First-principles data

trigonal CaSn2Te3 [P-3m1, trigonal], -1% biaxial strain in the (0001) plane; r2SCAN meta-GGA; directionally averaged hole effective mass (harmonic mean): 0.123 mₑ; strain energy: 1.405 meV/atom; mean in-plane stress (negative in compression): -0.675 GPa
ordered W0.5Mo0.5S1.5Se0.5, two-dimensional crystal, +2% uniaxial strain in its plane, at right angles to a shortest lattice vector; HSE06 hybrid DFT (remark: doubtful); IP: 6.31 eV
tetragonal La2O2Y [I4/mmm, tetragonal]; DFT (PBEsol); mean density of states in a window of roughly ±0.2 eV centred on EF: 1.459 states/eV per atom
CaNi2O3 [Immm]; PET-OMat-S (machine-learned potential); mean atomic volume: 10.9 Å3/atom
trigonal Al2CNTi4 [P-31m, trigonal], at 5 GPa; r2SCAN meta-GGA; relative volume change: -2.975 %
Fe4CoPd2Ni [P4/mmm]; AM05; mean atomic volume: 11.9 Å3/atom
tetragonal CoNiRu4Ta2 [P4/mmm, tetragonal], -1% uniaxial strain along [001]; r2SCAN meta-GGA (remark: doubtful); strain energy: 0.773 meV/atom
rhombohedral AlHf2N [R-3m, rhombohedral]; MACE-MPA-0 (machine-learned potential); lowest zone-center optical phonon frequency (negative if imaginary): 93.81 1/cm
AgSnBi [F-43m]; r2SCAN meta-GGA (remark: doubtful: the k-mesh, or the interpolation on it, may be too coarse); mean density of states in a window of roughly ±0.4 eV centred on EF: 0.457 states/eV per atom
triclinic CuO6V2 [P-1, triclinic]; r2SCAN meta-GGA; largest on-site spin moment: 0.662 μB; vs experimental value: ordered moment = 0.72 μB (triclinic, for Cu, 0 K, powder neutron diffraction with NMR extrapolation)
orthorhombic Se3SiYb4 [Cmmm, orthorhombic]; r2SCAN meta-GGA (remark: doubtful); total energy with respect to the I4/mmm-ordered phase: -1.384 meV/atom
hexagonal CrHo3MnSe7 [P63, hexagonal]; DFT (PBE); E_f: -1.52 eV per atom
tetragonal LaNaO6Zr2 [P4/mmm, tetragonal]; r2SCAN meta-GGA; mean atomic volume: 13.9 Å3/atom
orthorhombic GaMoPt [Cmmm, orthorhombic], -1% uniaxial strain along [100]; DFT (PBEsol); mean atomic volume: 15.0 Å3/atom
triclinic ordered LiCNSe0.5S0.5 [P1, triclinic], P1 order with 67% unlike pairs; DFT (PBEsol); E_f: -0.28 eV per atom
trigonal Al6CoNiPt2 [P3m1, trigonal]; optB88-vdW; calculated Eg: 0.00 eV
tetragonal CrV7 [I4/mmm, tetragonal]; HSE12s; calculated Eg: 0.00 eV
Al3Mo2Cu [P4/mmm], -1% biaxial strain in the (001) plane; DFT (PBEsol); mean density of states in a window of roughly ±0.2 eV centred on EF: 0.562 states/eV per atom; strain energy: 2.191 meV/atom; mean in-plane stress (negative in compression): -2.389 GPa
monoclinic Pd7V3 [C2/m, monoclinic], spins ferromagnetic; DFT (PBEsol); net magnetic moment μ: 0.32 μB per atom
rhombohedral HgPSb [R3m, rhombohedral]; PBEsol+D3(BJ) (remark: doubtful: it includes the strain energy of another functional's geometry); E_f: 0.16 eV per atom
CS2 [P42/mnm]; r2SCAN+rVV10 (remark: doubtful); directionally averaged hole effective mass (harmonic mean): 1.173 mₑ
antiperovskite Sc3InN [Pm-3m], at 6 GPa; DFT (PBEsol); mean atomic volume: 16.4 Å3/atom; vs experimental value: Sc3InN (Pm-3m) at ambient pressure: volume = 17.60 Å³/atom (diffraction)
triclinic O4WZn [P1, triclinic]; PET-OMAD-S (machine-learned potential); total energy with respect to the P2/c-ordered phase: 100.9 meV/atom
hexagonal GaMgPt [P-62m, hexagonal]; MACE-MPA-0 (machine-learned potential); mean atomic volume: 17.4 Å3/atom